First-principles data

1. Sr-Mg compound SrMg [Pm-3m, No. 221]: GGA-PBE V/N 36.7 Å³ per atom
2. TlInSeTe [Ima2]: PET-OMAD-S (machine-learned potential) V/N 29.5 Å³ per atom
3. normal spinel Mg2SnO4: MACE-MPA-0 (machine-learned potential) V/N 11.6 Å³ per atom
4. Ta2GaC MAX phase [P63/mmc]: GGA-PBE V/N 14.4 Å³ per atom
5. strontium magnesium fluoride (SrMgF4) [R-3m, No. 166]: PET-MAD-S 1.6 (machine-learned potential) V/N 13.0 Å³ per atom [lab value: SrMgF4 (P21): volume = 13.31 Å³/atom (298 K, diffraction)]
6. anti-CdI2-type Ti2O, under 4 GPa: GGA-PBE V/N 12.1 Å³ per atom
7. FePS3 [C2/m, No. 12]: optB88-vdW (remark: not the ground state) V/N 19.7 Å³ per atom [lab value: volume = 19.57 Å³/atom (diffraction)]
8. Mn-Bi compound MnBi [P63/mmc, No. 194]: r²SCAN V/N 24.4 Å³ per atom [lab value: volume = 24.50 Å³/atom (diffraction)]
9. TiAlN2 [Pmmn]: MACE-MPA-0 (machine-learned potential) V/N 9.1 Å³ per atom
10. HfZr3Se8 [P-4m2], at 1 GPa: DFT-LDA V/N 22.4 Å³ per atom
11. Ni8Ge3Si [Pmm2, No. 25]: MACE-MPA-0 (machine-learned potential) V/N 11.6 Å³ per atom
12. lead tantalum niobium oxide (PbTaNb2O6) [Amm2, No. 38]: MACE-MPA-0 (machine-learned potential) V/N 13.5 Å³ per atom